{"formula": "tetragonal GaZnPd4P", "sg": "P4/mmm", "xc": "r2SCAN-L", "remark": "doubtful", "density of states within about 0.2 eV of the Fermi level [states/eV per atom]": 0.559}
{"formula": "rhombohedral MgSc2S4", "sg": "R3m", "xc": "DFT (PBEsol)", "volume [Å³ per atom]": 22.2, "measured": "MgSc2S4 (Fd-3m): volume 21.43 Å³/atom (diffraction)"}
{"formula": "tetragonal ordered In0.75Ga0.25N", "sg": "I-42m", "case": "+2% biaxial strain parallel to (001)", "xc": "DFT (r2SCAN)", "strain normal to the (001) plane [%]": -2.683}
{"formula": "InGeO3", "sg": "P-31m", "xc": "HLE16", "mean electronic relative permittivity": 3.465, "long-wavelength refractive index (mean over directions)": 1.861}
{"formula": "orthorhombic MoLaN3", "sg": "Pmc2_1", "xc": "hybrid DFT (HSE06)", "theoretical band gap [eV]": 2.15}
{"formula": "cubic GaRh2Ge", "sg": "Fm-3m", "case": "with the lattice vectors of Co2GaGe", "xc": "DFT (PBEsol)", "theoretical band gap [eV]": 0.00}
{"formula": "tetragonal Co2Pt5Ni", "sg": "I4/mmm", "xc": "PET-OMat-S (machine-learned potential)", "shear modulus (Hill average) [GPa]": 90.15, "Young's modulus (Hill average) [GPa]": 235.7, "highest zone-centre vibration of the computed cell [cm⁻¹]": 222.5, "energy of mixing from Ni3Co and Pt3Co in the Pm-3m structure [meV/atom]": -18.52, "Poisson's ratio (Hill average)": 0.307, "longitudinal speed of sound in a polycrystal [km/s]": 4.365}
{"formula": "triclinic Al2AgLiSe3Te", "sg": "P1", "xc": "PET-MAD-S 1.6 (machine-learned potential)", "energy of formation [eV per atom]": -0.91}